- monoclinic In<sub>2</sub>GaAlS<sub>5</sub>O (Cm): WC calculated energy gap 0.67 eV
- NaCs2SbCl6 double perovskite: B3LYP calculated energy gap 4.36 eV
- trigonal InBPAs (P3m1): RPBE calculated energy gap 0.00 eV
- tetragonal ordered Sn<sub>0.5</sub>Si<sub>0.5</sub>C (P-4m2): GW (G0W0@PBE) calculated energy gap 1.67 eV
- monoclinic Lu<sub>4</sub>TiO<sub>4</sub>Se<sub>4</sub> (C2/m): r²SCAN calculated energy gap 0.30 eV
- cubic perovskite barium ruthenate (Pm-3m), under 6 GPa pressure: r²SCAN calculated energy gap 0.00 eV
- Hg2SSe (P-4m2), +1% biaxial strain in the (001) plane, other dimensions held: PBEsol+D3 calculated energy gap 0.00 eV
- NaNbO3 (Amm2): WC calculated energy gap 2.06 eV; vs measured: NaNbO3 (Pbcm): band gap = 3.28 eV (approximate)
- orthorhombic ZrGe<sub>2</sub>SiO<sub>8</sub> (Cmmm): HSE06@PBE calculated energy gap 4.04 eV
- tetragonal Cd<sub>6</sub>STe<sub>5</sub> (P-4m2): LDA calculated energy gap 0.41 eV
- GaAl2As3 (Cm): HSE06@PBE calculated energy gap 2.06 eV
- rhombohedral In<sub>4</sub>NP<sub>2</sub>As (R3m): LDA calculated energy gap 0.00 eV
- hexagonal niobium monocarbide (P-6m2), cell parameters taken from NbN: optB88-vdW calculated energy gap 0.00 eV; vs measured: unstrained NbC (Fm-3m): band gap = 0 eV (a metal, no gap)
- orthorhombic AuBiF<sub>4</sub> (Cmmm): HSE06@PBE calculated energy gap 1.95 eV
- cubic SnAg<sub>2</sub>Cd (Fm-3m), under 12 GPa pressure: GGA-PBEsol calculated energy gap 0.00 eV
- orthorhombic Ta<sub>5</sub>NbC<sub>6</sub> (Pmmm): rev-vdW-DF2 calculated energy gap 0.00 eV
- Hf3Se5S, sheet, +2.4% biaxial strain in its plane: GGA-PBEsol calculated energy gap 0.92 eV
- Ga4Br7 (R-3m): optB86b-vdW calculated energy gap 2.02 eV
- tetragonal TiMoRu<sub>3</sub>Co<sub>3</sub> (P4mm), under 2 GPa pressure: GGA-PBEsol calculated energy gap 0.00 eV
- rhombohedral Ga<sub>2</sub>PCl (R3m): rev-vdW-DF2 calculated energy gap 1.64 eV
- baddeleyite (zirconium dioxide): LDA calculated energy gap 3.56 eV; vs measured: band gap = 5.5 eV
- tetragonal lutetium nickel borocarbide (I4/mmm), under 4 GPa pressure: r²SCAN calculated energy gap 0.00 eV; vs measured: LuNi2B2C (I4/mmm) at ambient pressure: band gap = 0 eV (a metal, no gap)
- monoclinic Ga<sub>3</sub>Al<sub>4</sub>PAs<sub>6</sub> (Cm), biaxially strained by -2% in the (100) plane: WC calculated energy gap 1.12 eV
- rhombohedral NaYAsBr (R3m), biaxially strained by +2% in the (0001) plane: GW (G0W0@PBEsol) calculated energy gap 3.01 eV